DFT results

Compound & Space group & System & Method & Result & expt. \\
\hline
Mo$_{2}$SSe$_{2}$Te & P2$_{1}$/m & ε$_{biax}$ = +1.2% in the (001) plane & HSE06@PBE & calculated VBM–CBM gap 1.2 eV & - \\
indium monotelluride & P6$_{3}$/mmc & - & PBE+D3 & mean atomic volume 37 A^3/atom & InTe (Fm-3m): volume = 29.22 Å³/atom (diffraction) \\
Zn2Al5 & C2/m & -3% biaxial strain in the (001) plane & r2SCAN & density of electronic states g(E) within roughly 0.2 eV on either side of the Fermi level 0.346 states/eV per atom; mean in-plane stress σ$_{∥}$ (positive = tensile) -2.419 GPa & - \\
Mo3ReS4Te4 & Pm & +2.4% biaxial strain in the (001) plane, other dimensions held & rev-vdW-DF2 & density of electronic states g(E) within roughly 0.4 eV on either side of the Fermi level 0.400 states/eV per atom; energy difference ΔE with respect to the unstrained lattice 14.97 meV atom⁻¹; mean in-plane stress σ$_{∥}$ (positive = tensile) 4.559 GPa & - \\
Ge$_{2}$SiSn & R3m & ε$_{biax}$ = +1.6% in the (0001) plane & GFN1-xTB (tight binding) & energy difference ΔE with respect to the unstrained lattice 4.508 meV atom⁻¹; mean in-plane stress σ$_{∥}$ (positive = tensile) 1.782 GPa & - \\
CdTe$_{4}$Zn$_{3}$ & P6$_{3}$mc & - & PBE & calculated VBM–CBM gap 1.2 eV & - \\
InN$_{6}$Sc$_{5}$ & P2/m & under uniaxial strain of +2% in the [010] direction & PW91 & hole effective mass m$_{h}$* harmonically averaged over directions 0.453 mₑ & - \\
IrCo2Ga3 & P4/mmm & at 9 GPa & vdW-DF-C09 & density of electronic states g(E) within roughly 0.2 eV on either side of the Fermi level 0.457 states/eV per atom; near-E$_{F}$ spin polarization 13.38 %; largest local spin magnetic moment μ$_{spin}$ 0.227 μB & - \\